Relaxed structures from a DFT study of Fe on Al's site in LaAlO3 (R-3c)

They can include metastable forms and reference structures, such as a clean host or a free molecule. Learned potentials proposed many of the starting structures, and made any amorphous part.

A periodic cell (Al15FeLa16O48, atomic moments summing to 4.8 μB), relaxed in r2SCAN:
80
Lattice="-5.3688 3.0997 8.7405 -5.3688 -3.0997 -8.7405 0 -6.1993 8.7405" pbc="T T T"
La -5.37 -3.097 -5.469
Al -2.685 -1.55 -4.369
O -5.216 -4.641 -3.286
O -6.779 -2.447 -3.279
O -4.093 -2.19 -3.261
Al -5.369 -3.1 -2.185
La -5.364 -6.183 -1.091
O -6.642 -4.012 -1.105
O -3.956 -3.748 -1.091
La -8.042 -1.559 -1.092
O -5.525 -1.557 -1.084
La -2.698 -1.554 -1.089
Al -2.685 -4.65 0.001
Al -5.37 0 0.001
Fe 0 0 0.001
O -5.153 -7.688 1.121
O -6.782 -5.57 1.076
O -4.093 -5.253 1.124
O -7.871 -3.112 1.102
La -5.369 -3.101 1.094
O -2.514 -3.083 1.069
O -9.452 -0.985 1.126
O -4.13 -0.915 1.111
O -6.799 -0.627 1.09
O -1.49 -0.61 1.144
Al -5.367 -6.177 2.202
Al -8.035 -1.564 2.203
Al -2.706 -1.56 2.202
O -6.643 -7.132 3.253
O -3.954 -6.816 3.311
La -8.06 -4.658 3.28
O -5.558 -4.65 3.287
La -2.675 -4.65 3.283
O -9.3 -2.483 3.296
O -3.945 -2.492 3.272
O -6.618 -2.171 3.283
O -1.251 -2.188 3.264
O -8.23 0.003 3.274
La -5.371 0.011 3.28
O -2.868 -0.022 3.318
Al -5.37 -3.1 4.371
Al -0.001 -3.1 4.371
Al -2.685 1.55 4.371
O -7.87 -6.178 5.425
O -1.439 -3.718 5.447
O -6.785 0.616 5.432
La -5.366 -6.211 5.462
O -2.508 -6.203 5.469
O -9.488 -4.012 5.478
O -4.121 -4.027 5.46
O -6.794 -3.708 5.471
La -8.065 -1.55 5.46
O -5.181 -1.55 5.455
La -2.677 -1.541 5.463
O -4.096 0.931 5.49
Al -8.034 -4.64 6.54
Al -2.704 -4.636 6.539
Al -5.372 -0.023 6.54
O -9.25 -5.591 7.598
O -6.61 -5.285 7.632
O -1.287 -5.216 7.615
O -2.87 -3.088 7.64
O -6.647 -0.946 7.618
O -5.587 1.488 7.621
O -3.941 -5.572 7.653
O -8.226 -3.117 7.673
La -5.372 -3.099 7.65
O -3.957 -0.63 7.667
Al -2.685 -1.55 8.742
La -8.044 -4.645 9.83
O -5.215 -4.643 9.827
La -2.698 -4.64 9.834
O -6.783 -2.452 9.835
O -4.097 -2.187 9.848
La -5.377 -0.017 9.833
Al -5.37 -3.1 10.928
O -6.646 -4.01 12.003
O -3.96 -3.753 12.021
O -5.523 -1.558 12.028
La -5.368 -3.105 14.209

A periodic cell (Al15FeLa16O48, charge +2, atomic moments summing to 2.9 μB), relaxed in r2SCAN:
80
Lattice="-5.3688 3.0997 8.7405 -5.3688 -3.0997 -8.7405 0 -6.1993 8.7405" pbc="T T T"
La -5.37 -3.098 -5.419
Al -2.685 -1.55 -4.369
O -5.23 -4.645 -3.286
O -6.775 -2.435 -3.28
O -4.088 -2.202 -3.268
Al -5.369 -3.1 -2.186
La -5.362 -6.142 -1.108
O -6.657 -3.99 -1.104
O -3.968 -3.774 -1.092
La -8.009 -1.583 -1.106
O -5.496 -1.556 -1.083
La -2.738 -1.571 -1.108
Al -2.686 -4.65 0.001
Al -5.37 0 0.001
Fe -0.001 0 0.001
O -5.188 -7.785 1.063
O -6.764 -5.555 1.081
O -4.094 -5.304 1.111
O -7.915 -3.087 1.092
La -5.37 -3.102 1.101
O -2.531 -3.072 1.071
O -9.517 -0.906 1.067
O -4.086 -0.888 1.1
O -6.796 -0.651 1.092
O -1.393 -0.588 1.084
Al -5.376 -6.158 2.214
Al -8.016 -1.565 2.214
Al -2.717 -1.576 2.213
O -6.643 -7.106 3.253
O -3.971 -6.86 3.274
La -2.686 -4.653 3.282
La -8.058 -4.643 3.283
O -5.532 -4.649 3.292
O -3.961 -2.472 3.272
O -9.328 -2.445 3.262
O -6.631 -2.199 3.284
O -1.273 -2.201 3.264
O -8.208 -0.008 3.271
La -5.363 0.001 3.281
O -2.823 -0.013 3.28
Al -5.37 -3.1 4.371
Al -0.001 -3.1 4.371
Al -2.685 1.55 4.371
O -7.917 -6.186 5.462
La -5.376 -6.202 5.462
O -2.532 -6.191 5.471
O -9.466 -3.999 5.478
O -4.108 -4.002 5.458
O -1.411 -3.754 5.48
O -6.778 -3.728 5.471
O -5.208 -1.551 5.45
La -2.683 -1.556 5.46
La -8.053 -1.546 5.461
O -6.768 0.66 5.469
O -4.096 0.907 5.489
Al -8.022 -4.624 6.53
Al -2.723 -4.635 6.529
Al -5.364 -0.042 6.528
O -3.943 -5.549 7.65
O -6.653 -5.312 7.642
La -5.369 -3.098 7.642
O -6.645 -0.897 7.632
O -9.346 -5.612 7.658
O -1.223 -5.294 7.675
O -8.207 -3.128 7.671
O -2.824 -3.112 7.651
O -3.976 -0.645 7.662
O -5.551 1.585 7.679
Al -2.685 -1.55 8.741
O -5.243 -4.643 9.825
La -2.731 -4.616 9.848
O -6.771 -2.426 9.834
O -4.082 -2.211 9.846
La -8 -4.628 9.85
La -5.377 -0.059 9.851
Al -5.37 -3.1 10.929
O -6.652 -3.998 12.01
O -3.964 -3.765 12.022
O -5.51 -1.556 12.028
La -5.37 -3.101 14.161

A periodic cell (Al39FeLa40O120, charge -1, atomic moments summing to 3.9 μB), relaxed in r2SCAN:
200
Lattice="-2.6844 -4.6495 13.1107 8.0532 7.7492 8.7405 -13.4219 1.5498 4.3702" pbc="T T T"
Fe 0 0 0
La -0.002 0.008 3.197
La -5.372 0.003 3.28
O -2.889 -0.014 3.321
O -1.269 2.18 3.277
O 1.429 2.512 3.327
Al -8.04 1.554 4.371
Al -2.687 1.551 4.374
La -2.672 -1.545 5.463
O -6.785 0.635 5.466
O -1.425 0.641 5.468
O -9.457 0.922 5.464
O -4.112 0.944 5.482
O 1.264 0.916 5.468
O -7.875 3.102 5.468
La -5.365 3.104 5.467
O -2.516 3.109 5.457
La 0 3.088 5.46
O 2.862 3.09 5.485
Al -0.001 -0.001 6.545
Al -5.364 0.003 6.558
Al -2.685 4.649 6.555
Al 2.684 4.647 6.556
O -6.619 -0.926 7.648
O -1.259 -0.915 7.648
O -3.934 -0.623 7.637
La -2.682 1.55 7.646
O -0.162 1.548 7.65
O -10.904 1.559 7.647
La -8.053 1.56 7.649
O -9.314 3.737 7.648
O -3.948 3.723 7.636
O 1.418 3.732 7.645
O -9.295 -0.616 7.658
O -5.544 1.549 7.659
O -6.632 4.024 7.657
O -1.265 4.011 7.651
O 4.101 4.021 7.659
La 5.37 6.203 7.661
Al -2.686 -1.55 8.743
Al -8.053 -1.55 8.741
Al -10.74 3.103 8.744
Al -5.367 3.099 8.74
Al -0.002 3.098 8.74
O -1.428 -2.462 9.836
O -4.136 -2.16 9.804
O -13.263 -0.002 9.832
La -10.753 0.003 9.83
O -7.874 -0.003 9.84
La -5.366 0.006 9.836
O -2.518 0.003 9.831
La -0.009 0.003 9.834
O -9.474 2.175 9.827
O -4.103 2.182 9.83
O 1.262 2.186 9.832
O -6.792 2.476 9.845
O -1.42 2.465 9.835
La -8.062 4.645 9.835
O -5.177 4.64 9.821
La -2.676 4.648 9.835
O 0.163 4.649 9.829
La 2.678 4.642 9.83
O -1.427 6.829 9.835
O 1.24 7.121 9.824
O 3.89 6.812 9.853
O 6.504 7.123 9.887
Al -5.399 -3.08 10.909
Al -8.058 1.548 10.928
Al -2.683 1.545 10.926
Al 2.685 1.55 10.926
Al -5.375 6.158 10.901
Al -0.001 6.199 10.924
Al 5.335 6.187 10.944
O -4.02 -3.636 11.981
O -10.914 -1.56 12.028
La -8.068 -1.551 12.018
La -2.683 -1.571 12.049
O -5.585 -1.516 11.999
O -0.165 -1.539 12.027
O -9.32 0.619 12.011
O -3.948 0.632 12.016
O 1.426 0.632 12.009
O -11.999 0.915 12.014
O -6.639 0.941 12.033
O -1.255 0.924 12.019
La -10.747 3.096 12.017
O -8.255 3.084 12.028
La -5.364 3.093 12.022
O -2.846 3.094 12.017
La 0.004 3.098 12.021
O 2.516 3.095 12.025
O -6.644 5.212 11.984
O -1.253 5.274 12.013
O 4.11 5.257 12.019
O -3.935 5.552 12.02
O 1.429 5.564 12.012
O -5.605 7.625 11.96
La -2.682 7.747 12.03
O -0.16 7.747 12.021
Al -10.742 0.001 13.109
Al -5.379 0.007 13.109
Al 0.007 0.011 13.114
Al -8.06 4.638 13.108
Al -2.674 4.642 13.113
Al 2.689 4.649 13.113
O -7.894 -3.098 14.201
La -5.371 -3.097 14.192
O -9.482 -0.915 14.21
O -4.119 -0.903 14.201
O -12.163 -0.607 14.202
O -6.8 -0.624 14.208
O -1.41 -0.563 14.237
O -10.569 1.554 14.197
La -8.057 1.552 14.2
O -5.208 1.556 14.204
La -2.689 1.557 14.199
O 0.202 1.565 14.193
La 2.693 1.553 14.205
O -6.798 3.726 14.203
O -1.414 3.709 14.188
O 3.946 3.734 14.208
O -9.479 4.018 14.213
O -4.105 4.018 14.206
O 1.267 4.031 14.21
O -7.888 6.189 14.195
La -5.371 6.221 14.172
O -2.468 6.165 14.223
La 0.014 6.2 14.204
O 2.861 6.209 14.193
O -4.034 8.286 14.241
O -2.449 -2.975 14.262
Al -13.388 -1.537 15.278
Al -8.052 -1.55 15.297
Al -2.678 -1.509 15.321
Al -5.37 3.105 15.295
Al 0.005 3.101 15.293
Al -2.654 7.73 15.313
O -14.557 -2.473 16.335
O -9.293 -2.471 16.398
O -11.943 -2.162 16.368
O -6.627 -2.179 16.387
La -10.731 0.008 16.391
O -8.215 0.001 16.392
La -5.378 0.001 16.387
O -2.876 0.009 16.4
La 0.008 0.004 16.386
O -6.633 2.185 16.387
O -1.262 2.173 16.376
O -9.315 2.464 16.39
O -3.95 2.468 16.392
O 1.421 2.475 16.395
La -8.043 4.647 16.389
O -5.536 4.647 16.391
La -2.687 4.644 16.386
La 2.7 4.646 16.392
O -0.18 4.652 16.381
O 5.21 4.651 16.39
O -3.917 6.81 16.418
O -6.626 7.111 16.386
Al 2.686 1.547 17.478
Al -8.052 1.552 17.482
Al -2.687 1.55 17.481
Al -5.367 6.2 17.479
La -13.423 -1.553 18.56
O -12.155 0.628 18.563
O -6.788 0.639 18.57
O -1.422 0.625 18.565
O -9.471 0.918 18.576
O -4.106 0.927 18.586
O 1.261 0.912 18.574
O -7.891 3.102 18.572
La -5.371 3.1 18.576
O -2.509 3.101 18.563
La -0.001 3.09 18.572
O 2.85 3.09 18.575
O -4.119 5.272 18.584
O 1.241 5.265 18.563
O -6.794 5.564 18.574
O -1.434 5.576 18.573
Al -10.738 0.003 19.665
Al -2.689 4.646 19.664
Al -8.053 4.651 19.677
O -10.916 1.559 20.737
O -3.942 3.705 20.74
O -5.538 1.54 20.765
La -2.688 1.545 20.755
O -0.178 1.547 20.753
La -8.054 1.561 20.762
O -9.318 3.734 20.754
O 1.404 3.728 20.758
O -6.628 4.008 20.754
O -1.268 4.015 20.755
La -5.381 6.194 20.76
Al -5.366 3.099 21.848
Al -0.013 3.096 21.851
O -9.482 2.138 22.895
O -6.784 2.469 22.944
La -2.682 4.646 22.942
O -5.165 4.664 22.901
La -8.052 4.64 23.025

A periodic cell (Al39FeLa40O120, charge +1, atomic moments summing to 1.9 μB), relaxed in r2SCAN:
200
Lattice="-2.6844 -4.6495 13.1107 8.0532 7.7492 8.7405 -13.4219 1.5498 4.3702" pbc="T T T"
Fe 0 0 0
La -5.375 0.003 3.282
O -2.835 -0.002 3.263
La 0.006 0.007 3.297
O -1.261 2.184 3.267
O 1.418 2.466 3.276
Al -8.055 1.55 4.37
Al -2.683 1.549 4.369
La -2.688 -1.55 5.473
O -6.792 0.637 5.462
O -1.42 0.635 5.459
O -9.483 0.911 5.462
O -4.103 0.905 5.459
O 1.261 0.915 5.459
O -7.897 3.1 5.46
La -5.366 3.096 5.464
O -2.52 3.1 5.457
La 0 3.105 5.473
O 2.842 3.102 5.459
Al -10.713 -0.008 6.571
Al -5.369 -0.004 6.555
Al 0.001 0 6.556
Al -2.684 4.649 6.556
Al 2.682 4.649 6.555
O -6.63 -0.916 7.647
O -10.903 1.55 7.639
O -5.526 1.546 7.645
La -2.686 1.547 7.646
O -0.161 1.549 7.648
O -9.318 3.735 7.644
O -3.945 3.731 7.643
O 1.422 3.736 7.647
O -6.632 4.007 7.646
O -1.263 4.013 7.65
O 4.105 4.01 7.648
La 5.342 6.189 7.635
O -1.259 -0.92 7.653
O -9.311 -0.636 7.652
O -3.947 -0.643 7.653
La -8.044 1.549 7.652
Al -2.684 -1.555 8.747
Al -8.053 -1.55 8.74
Al -10.738 3.101 8.74
Al -5.365 3.095 8.736
Al 0.001 3.1 8.739
O -4.104 -2.194 9.848
O -13.263 0.002 9.828
La -10.734 0.001 9.838
O -7.891 0 9.832
La -5.371 0.002 9.83
O -2.523 -0.005 9.836
La 0.003 0.012 9.829
O -9.474 2.187 9.829
O -4.103 2.182 9.83
O 1.266 2.19 9.831
O -6.788 2.462 9.832
O -1.418 2.459 9.834
La -8.057 4.643 9.829
O -5.203 4.642 9.826
La -2.677 4.641 9.826
O 0.159 4.649 9.833
La 2.678 4.646 9.833
O -1.42 6.84 9.834
O 3.963 6.84 9.831
O 1.27 7.111 9.838
O 6.646 7.152 9.808
O -1.425 -2.475 9.852
Al -8.052 1.55 10.924
Al 2.685 1.55 10.926
Al -2.684 1.55 10.925
Al -5.366 6.172 10.906
Al 0.004 6.197 10.925
Al 5.345 6.181 10.944
O -3.934 -3.721 12.039
O -5.527 -1.556 12.019
O -0.171 -1.567 12.027
O -10.897 -1.547 12.019
La -8.061 -1.544 12.015
La -2.685 -1.523 12.02
O -9.315 0.638 12.014
O -3.949 0.638 12.018
O 1.417 0.627 12.012
O -11.998 0.915 12.015
O -6.632 0.91 12.02
O -1.266 0.906 12.02
La -10.733 3.1 12.017
O -8.211 3.1 12.018
La -5.369 3.089 12.016
O -2.845 3.101 12.016
La -0.001 3.097 12.022
O 2.519 3.095 12.022
O -6.628 5.288 12.011
O -1.267 5.29 12.016
O 4.102 5.276 12.02
O -3.954 5.566 12.02
O 1.42 5.56 12.021
La -2.659 7.723 12.011
O -0.158 7.749 12.018
O -5.561 7.754 12.018
Al -10.735 0.005 13.109
Al -5.37 0.002 13.111
Al -0.001 -0.001 13.112
Al -2.684 4.648 13.11
Al 2.681 4.645 13.113
Al -8.052 4.651 13.109
O -7.895 -3.099 14.204
La -5.394 -3.073 14.21
O -2.493 -3.105 14.204
O -9.473 -0.91 14.201
O -4.099 -0.916 14.202
O -12.155 -0.627 14.202
O -6.786 -0.64 14.206
O -1.425 -0.638 14.21
O -5.208 1.549 14.205
O 0.158 1.55 14.203
La 2.68 1.55 14.204
O -10.572 1.556 14.199
La -8.052 1.552 14.2
La -2.684 1.561 14.205
O -6.787 3.744 14.201
O -1.421 3.74 14.202
O 3.945 3.734 14.206
O -9.47 4.022 14.21
O -4.104 4.011 14.203
O 1.261 4.012 14.208
O -7.882 6.217 14.194
La -5.369 6.174 14.203
O -2.526 6.205 14.202
La 0.007 6.194 14.207
O 2.844 6.197 14.203
O -4.119 8.371 14.183
Al -13.399 -1.531 15.278
Al -8.057 -1.547 15.296
Al -2.688 -1.523 15.316
Al -5.369 3.099 15.297
Al -0.002 3.099 15.298
O -14.7 -2.503 16.414
O -9.324 -2.461 16.384
O -12.016 -2.19 16.391
O -6.634 -2.19 16.388
La -10.729 0.005 16.389
O -8.212 0 16.389
La -5.376 0.008 16.397
O -2.851 0.008 16.396
La 0.004 0.007 16.392
O -6.635 2.191 16.387
O -1.266 2.188 16.39
O -9.319 2.46 16.39
O -3.95 2.467 16.391
O 1.421 2.463 16.392
La -8.055 4.638 16.393
La -2.683 4.647 16.392
O -0.163 4.649 16.389
La 2.681 4.649 16.383
O 5.21 4.647 16.394
O -5.531 4.654 16.386
O -3.949 6.844 16.374
O -6.629 7.125 16.37
Al -8.054 1.55 17.482
Al 2.684 1.549 17.481
Al -2.688 1.554 17.485
Al -5.37 6.204 17.475
La -13.396 -1.54 18.587
O -12.158 0.64 18.574
O -6.79 0.637 18.573
O -1.422 0.642 18.575
O -9.475 0.914 18.575
O -4.108 0.919 18.579
O 1.264 0.915 18.577
O -7.892 3.101 18.574
La -5.367 3.102 18.576
O -2.528 3.104 18.577
La -0.009 3.1 18.568
O 2.849 3.1 18.583
O -4.106 5.292 18.569
O 1.257 5.286 18.569
O -6.794 5.57 18.569
O -1.423 5.565 18.575
Al -10.735 0.001 19.667
Al -8.055 4.65 19.665
Al -2.685 4.654 19.667
Al 2.659 4.658 19.651
La -8.053 1.545 20.749
La -5.366 6.198 20.749
O -10.896 1.548 20.763
O -5.533 1.55 20.764
O -0.156 1.55 20.762
La -2.686 1.553 20.758
O -9.315 3.735 20.762
O -3.95 3.745 20.763
O 1.429 3.738 20.759
O -6.633 4.014 20.762
O -1.262 4.013 20.759
Al -5.37 3.101 21.853
Al 0.002 3.1 21.851
O -9.471 2.184 22.946
La -8.06 4.641 22.925
La -2.677 4.647 22.939
O -6.792 2.465 22.955
O -5.218 4.652 22.959

A periodic cell (Al39FeLa40O120, charge -2, atomic moments summing to 3.3 μB), relaxed in r2SCAN:
200
Lattice="-2.6844 -4.6495 13.1107 8.0532 7.7492 8.7405 -13.4219 1.5498 4.3702" pbc="T T T"
Fe 0 0 0
La -5.374 0.007 3.275
O -2.896 0.032 3.263
La -0.005 0.018 3.252
O -1.327 2.262 3.277
O 1.376 2.532 3.415
Al -8.04 1.55 4.375
Al -2.69 1.555 4.38
O -6.715 0.625 5.38
O -1.364 0.625 5.387
La -2.673 -1.546 5.466
O -9.376 0.848 5.509
O -4.05 0.875 5.508
O 1.32 0.853 5.495
O -7.861 3.062 5.52
La -5.362 3.1 5.468
O -2.516 3.066 5.525
La 0.001 3.095 5.473
O 2.879 3.053 5.545
Al -5.363 0.004 6.557
Al 0 0.001 6.556
Al -2.685 4.65 6.555
Al 2.691 4.65 6.559
O -6.682 -0.854 7.619
O -1.319 -0.847 7.622
O -10.913 1.601 7.601
O -5.55 1.592 7.6
O -0.173 1.589 7.597
O -9.365 3.797 7.632
O -3.999 3.794 7.626
O 1.374 3.79 7.631
O -3.996 -0.611 7.721
La -8.053 1.562 7.653
La -2.686 1.553 7.651
O -6.684 4.04 7.728
O -1.313 4.029 7.724
O 4.06 4.051 7.732
La 5.387 6.231 7.654
O -9.359 -0.605 7.753
Al -8.053 -1.55 8.741
Al -2.686 -1.55 8.74
Al -5.368 3.099 8.743
Al 0 3.098 8.743
Al -10.735 3.106 8.751
O -1.365 -2.478 9.738
O -4.071 -2.233 9.831
La -10.744 0.001 9.838
La -5.362 0.002 9.838
La -0.009 -0.003 9.844
O -9.42 2.159 9.756
O -4.053 2.162 9.755
O 1.309 2.167 9.763
La -8.057 4.645 9.838
La -2.674 4.647 9.836
La 2.686 4.649 9.826
O -1.365 6.813 9.753
O 3.968 6.814 9.762
O -13.248 -0.042 9.896
O -7.864 -0.043 9.899
O -2.51 -0.042 9.89
O -6.741 2.413 9.861
O -1.373 2.405 9.854
O -5.175 4.595 9.887
O 0.175 4.61 9.885
O 1.304 7.057 9.854
O 6.595 7.062 9.93
Al -5.408 -3.078 10.901
Al -2.684 1.54 10.929
Al 2.684 1.55 10.926
Al -8.056 1.552 10.93
Al -5.371 6.164 10.895
Al 0.001 6.197 10.926
Al 5.343 6.192 10.947
O -5.603 -1.465 11.93
O -5.593 7.7 11.853
La -2.702 -1.608 12.042
O -10.924 -1.515 11.97
La -8.071 -1.547 12.022
O -0.183 -1.509 11.965
O -9.373 0.688 11.994
O -3.997 0.69 11.999
O 1.378 0.684 11.995
La -10.746 3.098 12.023
O -8.256 3.136 11.968
La -5.37 3.104 12.027
O -2.859 3.135 11.96
La 0.001 3.098 12.017
O 2.505 3.132 11.969
O -6.684 5.299 11.976
O -1.304 5.333 11.993
O 4.051 5.327 11.991
La -2.692 7.755 12.018
O -0.17 7.783 11.967
O -4.117 -3.622 12.065
O -12.057 0.93 12.098
O -1.303 0.942 12.092
O -6.691 0.964 12.11
O -3.982 5.577 12.096
O 1.377 5.579 12.089
Al -10.742 0.003 13.113
Al -5.38 0.008 13.107
Al 0.001 -0.003 13.113
Al -2.673 4.643 13.115
Al 2.689 4.647 13.109
Al -8.054 4.653 13.109
O -9.43 -0.929 14.132
O -4.071 -0.928 14.125
O -6.75 3.708 14.13
O -1.362 3.686 14.111
O 4.003 3.72 14.124
La -5.361 -3.106 14.204
O -12.105 -0.678 14.23
O -6.749 -0.683 14.228
O -1.369 -0.649 14.245
La -2.683 1.545 14.193
La 2.693 1.55 14.199
La -8.053 1.554 14.204
O -9.432 3.966 14.226
O -4.056 3.959 14.222
O 1.32 3.962 14.228
La 0.02 6.2 14.2
La -5.351 6.256 14.179
O -3.936 8.271 14.157
O -7.883 -3.133 14.254
O -10.558 1.518 14.252
O -5.194 1.516 14.261
O 0.203 1.514 14.254
O -2.449 6.115 14.291
O -7.872 6.158 14.257
O 2.871 6.165 14.252
O -2.46 -3.05 14.368
Al -13.396 -1.542 15.275
Al -8.054 -1.547 15.295
Al -2.682 -1.514 15.327
Al -5.369 3.11 15.292
Al 0.003 3.098 15.292
Al -2.645 7.728 15.32
O -14.648 -2.413 16.291
O -8.228 0.04 16.337
O -2.878 0.055 16.335
O -5.545 4.692 16.331
O -0.189 4.693 16.322
O 5.195 4.691 16.325
O -9.358 -2.407 16.367
La -10.738 -0.001 16.396
La -5.379 0.003 16.385
La 0.003 0.004 16.385
O -6.68 2.246 16.368
O -1.312 2.236 16.36
La -2.691 4.647 16.385
La 2.691 4.649 16.384
La -8.044 4.654 16.38
O -3.982 6.883 16.391
O -12.021 -2.164 16.459
O -6.689 -2.163 16.469
O -9.362 2.483 16.458
O -4.001 2.489 16.467
O 1.367 2.49 16.465
O -6.689 7.127 16.483
Al 2.682 1.543 17.471
Al -8.053 1.552 17.478
Al -2.685 1.55 17.479
Al -5.368 6.199 17.481
O -12.113 0.598 18.49
O -6.741 0.621 18.498
O -1.37 0.609 18.493
O -4.058 5.261 18.501
O 1.306 5.255 18.469
La -13.44 -1.581 18.567
O -9.427 0.859 18.591
O -4.054 0.856 18.595
O 1.312 0.853 18.59
O 2.86 3.049 18.62
O -7.88 3.061 18.625
La -5.368 3.097 18.571
O -2.503 3.057 18.622
La 0.001 3.088 18.569
O -6.735 5.497 18.599
O -1.371 5.504 18.602
Al -10.744 -0.001 19.662
Al -8.053 4.649 19.666
Al -2.69 4.646 19.665
O -10.932 1.596 20.677
La -8.054 1.554 20.749
O -5.538 1.584 20.696
O -0.192 1.588 20.701
O -9.373 3.796 20.726
O -4.003 3.775 20.714
O 1.323 3.802 20.713
La -2.691 1.55 20.754
O -6.69 4.024 20.835
O -1.338 4.025 20.842
La -5.38 6.195 20.756
Al -5.363 3.094 21.842
Al -0.013 3.1 21.847
O -9.429 2.117 22.806
O -6.726 2.387 22.945
La -2.68 4.642 22.945
La -8.049 4.63 22.969
O -5.158 4.617 22.958

A periodic cell (Al39FeLa40O120, atomic moments summing to 4.8 μB), relaxed in r2SCAN:
200
Lattice="-2.6844 -4.6495 13.1107 8.0532 7.7492 8.7405 -13.4219 1.5498 4.3702" pbc="T T T"
Fe 0 0 0
La -5.373 0.002 3.281
O -2.871 -0.011 3.304
La 0 0 3.286
O -1.264 2.176 3.274
O 1.426 2.486 3.3
Al -2.687 1.55 4.373
Al -8.048 1.553 4.37
La -2.684 -1.549 5.466
O -6.791 0.635 5.465
O -1.422 0.636 5.464
O -9.473 0.919 5.462
O -4.111 0.931 5.472
O 1.261 0.915 5.465
O -7.887 3.102 5.465
La -5.369 3.102 5.463
O -2.518 3.104 5.458
La -0.001 3.097 5.465
O 2.854 3.097 5.471
Al -5.367 0.003 6.556
Al 0 0 6.556
Al -2.684 4.649 6.555
Al 2.682 4.647 6.555
O -6.624 -0.92 7.648
O -1.26 -0.916 7.646
O -3.939 -0.628 7.638
La -8.05 1.555 7.649
La -2.684 1.552 7.644
O -9.316 3.734 7.644
O -3.947 3.729 7.64
O 1.42 3.734 7.645
O -1.264 4.012 7.65
La 5.352 6.194 7.646
O -9.302 -0.627 7.653
O -5.537 1.549 7.654
O -0.162 1.548 7.65
O -10.903 1.552 7.651
O -6.632 4.017 7.652
O 4.105 4.017 7.652
Al -8.053 -1.55 8.74
Al -2.686 -1.546 8.738
Al -10.738 3.102 8.744
Al -5.367 3.1 8.739
Al -0.001 3.099 8.74
O -1.426 -2.463 9.831
O -4.124 -2.168 9.813
O -13.261 0.002 9.83
La -10.74 0 9.836
O -7.885 0 9.836
La -5.371 0.006 9.83
O -2.522 0.002 9.833
La -0.002 0.006 9.832
O -9.474 2.182 9.83
O -4.105 2.184 9.829
O 1.263 2.187 9.832
O -6.791 2.469 9.839
O -1.421 2.465 9.835
La -8.057 4.645 9.832
O -5.192 4.646 9.825
La -2.678 4.647 9.832
O 0.161 4.65 9.83
La 2.678 4.645 9.832
O -1.426 6.834 9.837
O 3.921 6.824 9.843
O 1.252 7.117 9.829
O 6.562 7.125 9.877
Al -5.389 -3.085 10.909
Al -8.055 1.55 10.928
Al -2.684 1.553 10.924
Al 2.684 1.55 10.925
Al -5.372 6.175 10.909
Al 0.001 6.198 10.924
Al 5.346 6.189 10.942
O -3.977 -3.672 11.98
O -10.903 -1.554 12.024
La -8.06 -1.547 12.016
O -5.555 -1.534 12.008
La -2.682 -1.532 12.016
O -0.167 -1.549 12.023
O -9.318 0.628 12.014
O -3.948 0.636 12.015
O 1.422 0.632 12.011
O -11.998 0.915 12.015
O -6.634 0.926 12.025
O -1.263 0.916 12.018
La -10.74 3.099 12.019
O -8.232 3.093 12.024
La -5.367 3.093 12.018
O -2.847 3.099 12.017
La 0 3.098 12.019
O 2.518 3.095 12.023
O -6.636 5.252 12.001
O -1.259 5.282 12.015
O 4.107 5.267 12.019
O -3.943 5.562 12.022
O 1.424 5.562 12.015
O -5.574 7.688 11.984
La -2.67 7.738 12.015
O -0.16 7.748 12.02
Al -10.738 0.002 13.11
Al -5.374 0.003 13.11
Al 0.002 0.005 13.111
Al -8.056 4.645 13.11
Al -2.679 4.646 13.111
Al 2.685 4.648 13.111
O -7.893 -3.098 14.201
La -5.382 -3.089 14.206
O -2.479 -3.039 14.237
O -9.477 -0.913 14.206
O -4.11 -0.913 14.199
O -12.16 -0.617 14.203
O -6.794 -0.633 14.206
O -1.418 -0.602 14.22
La 2.687 1.549 14.203
O -10.57 1.555 14.198
La -8.053 1.551 14.202
O -5.206 1.55 14.204
La -2.686 1.556 14.202
O 0.178 1.556 14.197
O -6.79 3.734 14.202
O -1.419 3.724 14.196
O 3.945 3.735 14.206
O -9.475 4.018 14.21
O -4.105 4.013 14.206
O 1.264 4.021 14.207
O -7.886 6.199 14.198
La -5.371 6.182 14.205
O -2.498 6.183 14.214
La 0.006 6.197 14.204
O 2.85 6.204 14.198
O -4.077 8.321 14.242
Al -13.399 -1.54 15.279
Al -8.054 -1.548 15.297
Al -2.681 -1.526 15.312
Al -5.369 3.097 15.297
Al 0.002 3.099 15.294
Al -2.665 7.734 15.312
O -14.615 -2.475 16.344
O -9.305 -2.468 16.392
O -11.973 -2.174 16.377
O -6.628 -2.184 16.384
La -10.732 0.007 16.389
O -8.214 0 16.391
La -5.374 0.002 16.39
O -2.861 0.004 16.396
La 0.004 0.004 16.389
O -6.632 2.184 16.386
O -1.263 2.18 16.383
O -9.316 2.462 16.389
O -3.948 2.465 16.392
O 1.421 2.468 16.391
La -8.052 4.644 16.388
O -5.532 4.647 16.388
La -2.683 4.644 16.391
O -0.168 4.65 16.385
La 2.686 4.65 16.385
O 5.208 4.647 16.391
O -3.929 6.817 16.409
O -6.627 7.112 16.39
Al -2.686 1.549 17.482
Al 2.684 1.548 17.477
Al -8.053 1.55 17.481
Al -5.367 6.195 17.483
La -13.406 -1.545 18.574
O -12.158 0.633 18.569
O -6.789 0.637 18.572
O -1.421 0.633 18.57
O -9.472 0.916 18.576
O -4.106 0.921 18.582
O 1.263 0.915 18.577
O -7.891 3.101 18.571
La -5.37 3.098 18.575
O -2.516 3.1 18.568
La -0.004 3.096 18.572
O 2.85 3.097 18.57
O -4.114 5.277 18.582
O 1.249 5.276 18.568
O -6.793 5.566 18.575
O -1.429 5.569 18.573
Al -10.736 0.002 19.666
Al -8.053 4.649 19.664
Al -2.686 4.647 19.666
O -3.942 3.718 20.749
O -5.535 1.545 20.763
La -2.686 1.547 20.758
O -0.166 1.548 20.756
O -10.908 1.552 20.75
La -8.053 1.552 20.756
O -9.314 3.734 20.756
O 1.419 3.731 20.759
O -6.631 4.013 20.757
O -1.262 4.014 20.756
La -5.369 6.198 20.754
Al -5.366 3.1 21.849
Al -0.005 3.097 21.851
O -9.48 2.164 22.921
O -6.79 2.473 22.947
La -2.68 4.649 22.94
La -8.054 4.65 22.935
O -5.182 4.66 22.917
